| Compound | Symmetry | Theory | Cell volume per atom [A^3/atom] | measured |
|---|---|---|---|---|
| K2LiCu3S4 | #21 | DFT-r2SCAN | 19 | - |
| Na4OsO5 | #87 | DFT-r2SCAN | 12 | - |
| MoBe3 | #166 | DFT-PBE | 10 | - |
| Ti3RuC3 | P4/mmm | DFT-r2SCAN | 11 | - |
| NO2Br | #62 | HSE06+D3 | 20 | - |
| W2IrC | #187 | DFT-PBE | 13 | - |
| half-Heusler LiGaSi | - | DFT-r2SCAN | 17 | volume 18.83 Å³/atom (diffraction) |
| LiAgMnS2 | #43 | BEEF-vdW | 20 | - |
| K4As2O7 | #1 | DFT-PBE | 18 | - |
| Ta2VC2 | #166 | DFT-r2SCAN | 12 | - |
| URu3B2 | #191 | DFT-r2SCAN | 13 | volume 12.81 Å³/atom (diffraction) |
| GaMoO(AsO4)2 | #103 | r²SCAN+U | 14 | - |